HSE06 hybrid DFT run on AlSc₄N₅ in I4/m, No. 87 finished: calculated E_gap = 1.31 eV
HSE06+D3(BJ) run on C₂₀H₁₉NO₄ in P1̄, No. 2, -3.6% equibiaxial strain in (010), other strain components zero finished: calculated E_gap = 2.64 eV
HSE06 hybrid DFT run on pyrite-type SiN₂, ε_[001] = -2.4%, uniaxial finished: calculated E_gap = 6.97 eV
r2SCAN meta-GGA run on SrCaSe₄ in P4/mmm, No. 123 finished: calculated E_gap = 0.00 eV
DFT (PBEsol) run on Ru₅Ni₃ in Cmmm, No. 65, at the lattice parameters of Co₅Ni₃ finished: calculated E_gap = 0.00 eV
HSEsol run on C7H7N5O2S in P-1, at 6 GPa finished: calculated E_gap = 4.36 eV
HSE06 hybrid DFT run on RbNa₅As₂ in Immm, No. 71, +1% (010) biaxial strain finished: calculated E_gap = 0.36 eV
N12-SX run on In₂TiF₆ in P3̄m1, No. 164, uniaxial strain ∥ [11̄00]: +2.4%, transverse dimensions constant finished: calculated E_gap = 3.58 eV
OFR2 run on ScAlSi₂ in P3̄m1, No. 164 finished: calculated E_gap = 0.00 eV
DFT (PBEsol) run on Heusler TiCo₂Sn, +3% equibiaxial strain in (110), other strain components zero finished: calculated E_gap = 0.00 eV
r2SCAN meta-GGA run on Hf5RhRu4 in P4/mmm, -2% biaxial strain in the (001) plane finished: calculated E_gap = 0.00 eV
DD-RSH-CAM run on LiCoC₄O₄ in P4̄3m, No. 215 finished: calculated E_gap = 7.51 eV
HSE06 hybrid DFT run on MgTiCl₆ in P3, No. 143 finished: calculated E_gap = 2.70 eV
DFT-LDA run on 1T-TiSe₂, ε_[11̄00] = +1.5%, uniaxial finished: calculated E_gap = 0.00 eV; vs measured: unstrained TiSe2 (1T, normal state (1x1x1), P-3m1): band gap 0.07 eV (300 K, earlier equilibrium experiments)
HSE06 hybrid DFT run on C₂₀H₈Cl₂Mn₂O₈S₂ in P1̄, No. 2 finished: calculated E_gap = 3.19 eV
r²SCAN+SOC run on Cu2SnTe3 in Imm2, +1.5% biaxial strain in the (010) plane finished: calculated E_gap = 0.00 eV
HSE12s run on Fe5Ni6Si in C2/m finished: calculated E_gap = 0.00 eV
HSE06 hybrid DFT run on PtTi in P2₁3, No. 198 finished: calculated E_gap = 0.00 eV
HSE06 hybrid DFT run on BaLa₂O₄ in Cmcm, No. 63, ε_[100] = +1.5%, uniaxial finished: calculated E_gap = 3.88 eV
HSE12s run on Ti₅Ir₃ in Im3̄m, No. 229 finished: calculated E_gap = 0.00 eV
r²SCAN+rVV10 run on YFeB in P4/nmm, No. 129, +1% (001) biaxial strain (remark: doubtful: it relaxed to a cell whose proportions differ from the given one's by over 8%) finished: calculated E_gap = 0.00 eV
r2SCAN meta-GGA run on CaAgTe₂ in P4/mmm, No. 123 finished: calculated E_gap = 0.00 eV
HSE06 hybrid DFT run on Ag₂CuPO₄ in P1, No. 1, ε_[001] = -1.6%, uniaxial finished: calculated E_gap = 1.60 eV
r2SCAN meta-GGA run on Ga2Al2BAs5 in Cm, Cm order with 58% unlike pairs finished: calculated E_gap = 1.07 eV
HSE03 run on MoSbF₆ in R3̄, No. 148 finished: calculated E_gap = 3.19 eV
r2SCAN meta-GGA run on BeCd₃SeTe₃ in Amm2, No. 38 finished: calculated E_gap = 1.36 eV
r²SCANh run on MgV2O2F8 in C2/m, at 1 GPa finished: calculated E_gap = 4.64 eV
HSE06 hybrid DFT run on Sc₂OsPd in P4/mmm, No. 123, at the lattice parameters of Sc₂OsNi finished: calculated E_gap = 0.00 eV
r2SCAN meta-GGA run on Mo₅Ir in Amm2, No. 38 finished: calculated E_gap = 0.00 eV
DFT-LDA run on Cu₂ZnSnSe₄ in I4̄2m, No. 121 finished: calculated E_gap = 0.00 eV; vs measured: Cu2ZnSnSe4 (I-4): band gap 1.0 eV
r2SCAN meta-GGA run on Au₂CdPbS₃Te in Cm, No. 8 finished: calculated E_gap = 0.00 eV
PBEsol+DMFT run on Sc₃PtMn₂ in P4/mmm, No. 123 finished: calculated E_gap = 0.00 eV